How well do first-principles methods describe double perovskite Sr2InSbO6?

### Band gap
| source | value | notes |
|---|---|---|
| an optimally tuned hybrid with spin-orbit coupling | 4.31 eV | calculated |
| DD-r2SCANH with spin-orbit coupling | 4.78 eV | calculated |
| r2SCAN | 2.64 eV | calculated |
| GW (G₀W₀@r2SCAN) | 4.13 eV | calculated |
| HSE06 | 3.56 eV | calculated |
| PBE | 1.77 eV | calculated |
| expt. | 4.0 eV | optical gap, roughly, leaving aside a weak absorption at lower energies, at room temperature, by diffuse reflectance, on a powder |